Simulation summary

At the PBEsol level, Ga2ScB2N5 [No. 160] (in the unit cell of Ga2AlB2N5) shows a median energy of optical excitations of 7.988 eV. At the DD-RSH-CAM level, InS [Pnnm] (+3% uniaxial strain along [100], other dimensions held) shows a calculated band gap of 2.74 eV. When unstrained InS (Pnnm) is measured, the band gap is 1.9 eV (single crystal, 300 K, optical measurements). According to DD-RSH-CAM, C2H6Mg [P21/c] has a calculated band gap of 6.52 eV. At the HSE06 level, V2Al [No. 140] (remark: doubtful) shows a formation energy per atom of -0.01 eV per atom. At the HISS level, InGaCrAlO6 [No. 146] (parallel spin configuration) shows a max. atomic spin moment ms of 2.442 μ_B. According to r2SCAN, KNaSrCaI6 [No. 146] has a calculated Eg (direct) of 4.688 eV. According to AK13, Cu4In4Se7S [No. 44] has an effective mass of electrons of 0.12 mₑ. According to r2SCANh, 4H-Ge [P63/mmc] (+1.5% shear strain between [11-20] and [1-100]) has a calculated band gap of 0.63 eV. According to r2SCAN+rVV10, Co2ZrSi2 [No. 139] (biaxially strained by -1.5% in the (100) plane) has a density of states within about 0.2 eV of the Fermi energy of 0.458 states/eV per atom. At the r2SCAN level, LiHfIrGe [F-43m] (remark: without LO-TO splitting) shows a highest-frequency Γ mode without LO–TO splitting of 397 cm-1. At the HSE06 level, Ti2Te3 [No. 148] (under biaxial strain of +3% in the (10-10) plane, other dimensions fixed) shows a calculated band gap of 0.00 eV. At the rVV10 level, SrPbPBr [No. 25] (remark: without LO-TO splitting) shows a highest-frequency Γ mode without LO–TO splitting of 267 cm-1.